| crystal | symmetry | functional | bulk modulus [GPa] | experimental value |
|---|---|---|---|---|
| Mg4In2N | I41/amd | r²SCAN | 66 | - |
| Mg$_{2}$TiO$_{4}$ (magnesium orthotitanate) | Cmmm | r²SCAN+U | 129 | Mg2TiO4 (cubic inverse spinel, Fd-3m): bulk modulus = 148 GPa (powder, 300 K, high-pressure XRD) |
| Ge$_{2}$As$_{2}$Te$_{5}$ | P$\bar{3}$m1 | r²SCAN+D4 | 37 | - |
| Ni3Ti-type HfPd$_{3}$ | - | r²SCAN | 196 | - |
| GdICl$_{2}$ | P2$_{1}$/m | r²SCAN | 17 | - |
| Ba$_{3}$Pt$_{4}$As$_{4}$ | Immm | r²SCAN | 82 | - |
| Pd$_{8}$OsSe$_{15}$ | R3 | r²SCAN+rVV10 | 83 | - |
| Bi$_{6}$UO$_{12}$ | R$\bar{3}$ | r²SCAN | 55 | - |